Calculated properties

Task: estimate the HISS result for SrZn2In (space group F-43m) (remark: without LO-TO splitting).
Answer: highest zone-center phonon 165 cm⁻¹

Q: What does PBEsol give for cubic Laves phase TiCo2 (remark: without LO-TO splitting)?
A: The highest zone-center phonon is 393 cm⁻¹.

Task: estimate the sX-LDA result for InAl2BP4 (space group R3m) (at 8 GPa).
Answer: calculated smallest direct gap 0.444 eV

Q: What does HSE06 give for Zn5S4Te (space group P3m1, trigonal) (-3% uniaxial strain along [1-100], other dimensions held)?
A: The lowest optical phonon at the zone centre (negative if imaginary) is 22.60 cm⁻¹.

Q: What does PBEsol+D3(BJ) give for MgZnS2 (space group P3m1, trigonal)?
A: The volume is 20.3 Å³ per atom.

Task: estimate the r2SCAN result for InGa3N4 (space group Pm, monoclinic).
Answer: formation energy -0.47 eV per atom

Q: What does SevenNet-l3i5 (machine-learned potential) give for Ru3As7P5 (space group P1, triclinic)?
A: The volume is 17.8 Å³ per atom.

Task: estimate the HSE06+BSE result for Si3GeO8 (space group P2).
Answer: refractive index at 589 nm with excitons 1.843

Q: What does PET-OMAD-S (machine-learned potential) give for nickel diphosphide (space group P21/c, monoclinic)?
A: The volume is 13.6 Å³ per atom.
In experiments on NiP2 (C2/c), the volume is 14.59 Å³/atom (diffraction).

Task: estimate the optPBE-vdW result for Nb5Pd (space group Cmmm, orthorhombic) (+2% biaxial strain in the (010) plane).
Answer: density of states within about 0.2 eV of the Fermi level 0.920 states/eV per atom, energy relative to the unstrained cell 9.643 meV/atom and mean in-plane stress, positive in tension 4.669 GPa

Q: What does HSE06 give for KCaAt3 (space group P63/mmc, hexagonal)?
A: The calculated band gap is 3.15 eV.

Q: What does HSE06 give for Ba2Ta2O7 (space group Imma, orthorhombic)?
A: The calculated band gap is 4.54 eV.

Task: estimate the SCAN result for TiIn3 (space group I4/mmm, tetragonal).
Answer: calculated band gap 0.00 eV

Q: What does optB88-vdW give for ZnIn4P4S (space group R3m, rhombohedral)?
A: The calculated band gap is 0.45 eV.

Q: What does r²SCAN+D3(BJ) give for Sc4O4I3Br (space group Cm, monoclinic)?
A: The volume is 21.6 Å³ per atom.

Q: What does r2SCAN give for TiAuAl (space group Immm, orthorhombic)?
A: The density is 9.296 g/cm³, the mean distance to the nearest neighbour is 2.623 Å, the lattice constant a is 4.395 Å, the lattice constant b is 5.611 Å, the lattice constant c is 7.876 Å and the shortest distance from Au to another atom is 2.543 Å.

Q: What does BLYP give for Zn2Al3 (space group R-3m, rhombohedral)?
A: The lowest optical phonon at the zone centre (negative if imaginary) is 57.73 cm⁻¹.

Q: What does PBEsol give for TiMo2AlN4 (space group P3m1)?
A: The elastic constant C33 is 450.1 GPa, the elastic constant C44 is 57.75 GPa, the Poisson's ratio (Hill average) is 0.391, the longitudinal speed of sound in a polycrystal is 7.329 km/s, the transverse speed of sound in a polycrystal is 3.097 km/s and the elastic Debye temperature is 462.4 K.

Q: What does HSE06 give for CaZn4 (space group I4/mmm, tetragonal)?
A: The formation energy is -0.19 eV per atom.

Task: estimate the BEEF-vdW result for Cu2ZnGeTe4 (space group I-4, tetragonal) (+0.5% biaxial strain in the (110) plane).
Answer: energy relative to the unstrained cell 0.338 meV/atom and mean in-plane stress, positive in tension 0.406 GPa

Q: What does LDA give for CuAl5 (space group P-3m1, trigonal) (on the lattice of AgAl5)?
A: The density of states within about 0.2 eV of the Fermi level is 0.418 states/eV per atom.

Q: What does PBEsol give for PdNiAuIn (space group Pmmm, orthorhombic) (-2% biaxial strain in the (001) plane)?
A: The volume is 15.0 Å³ per atom.

Task: estimate the HSE06 result for SrRuZnH6 (space group R3m, rhombohedral).
Answer: calculated band gap 3.55 eV

Q: What does PET-OMAD-S+D3(BJ) (machine-learned potential) give for RbCuS (space group I4/mmm, tetragonal) (started as I4/mmm)?
A: The formation energy is -0.68 eV per atom.